DFT results

With DFT (r2SCAN), we obtain for the AlMoFe2 (311) surface (space group Fm-3m, no. 225) a surface energy of 2.66 J/m2. Calculations on MoPb2O5 (space group C2/m, no. 12) with G0W0 with spin-orbit coupling yield a calculated band gap of 4.52 eV. When it is measured, the band gap is 4.25 eV (single crystal, optical absorption edge).